Experimentally, LaWN3 (R3c) has a band gap of 1.2 eV (powder). At the DD-RSH-CAM level, lanthanum tungsten nitride [P2₁/m, monoclinic] shows a computed E_gap of 2.96 eV.

At the PBEsol level, SbNO [P-4, tetragonal] shows a computed E_gap of 0.87 eV.